Calculated properties

compound & symmetry & case & lab value & functional & cell volume per atom [Å^3/atom] \\
\hline
hexagonal La2O3 & P-3m1 & - & La2O3 (Ia-3): volume 18.62 Å³/atom (diffraction) & PBE+D3(BJ) & 16.5 \\
Mg3CTe & Pm-3m & -2.4% biaxial strain in the (001) plane & - & r²SCAN & 17.3 \\